Compound & Space group & System & Theory & Result & measured \\
\hline
ordered In0.75Ga0.25As & R3m & - & GGA-PBEsol & theoretical band gap 0.00 eV & In0.75Ga0.25As (alloy, F-43m): band gap = 0.57 eV (12 K, band-to-band photoluminescence peak) \\
ordered Hf0.5Ti0.5WO4 & Cmm2 & +1.5% (001) biaxial strain & PET-OMAD-S (machine-learned potential) & energy relative to the unstrained cell 5.637 meV/atom; mean in-plane stress, positive in tension 5.468 GPa & - \\
Al6CoRh3Ru2 & Pmmm & uniaxial strain ∥ [001]: -3% & MACE-MPA-0 (machine-learned potential) & volume 13.1 Å³/atom & - \\
ordered BaZr0.5Ti0.5O3 & Fm-3m & P = 5 GPa & PET-OMAD-S (machine-learned potential) & volume 13.1 Å³/atom & - \\